Al2GaB2N5 in R3m, #160, -2.4% strain applied along the [0001] axis / r2SCAN meta-GGA / theoretical electronic band gap 3.57 eV
post-perovskite magnesium metagermanate / DFT (PBE) / theoretical electronic band gap 2.67 eV [experiment: MgGeO3 (Pbca): optical gap = 5.68 eV (polycrystal, 295 K, diffuse reflectance)]
GaTlCo4Fe2 in R-3m, #166 / DFT (PBE) / theoretical electronic band gap 0.00 eV
Al2PSb in R3m, #160, biaxially strained by -2.4% in the (11-20) plane, cell otherwise fixed / r2SCAN+D3(BJ) / theoretical electronic band gap 0.47 eV
Ge5Si3 in Pmm2, #25, -1.5% strain applied along the [100] axis / HSE06@PBE (remark: doubtful: the k-points may have missed a band edge, or a crossing of bands) / theoretical electronic band gap 1.00 eV
PdMn in C2/m, #12 / DFT (PBE) (remark: not the ground state) / theoretical electronic band gap 0.00 eV [experiment: PdMn (P4/mmm): band gap = 0 eV (metallic, no gap)]
YHg in Pm-3m, +2% biaxial strain in the (001) plane / vdW-DF-cx / theoretical electronic band gap 0.00 eV
Lu2ScAlO6 in P4/mmm / B3LYP / theoretical electronic band gap 4.49 eV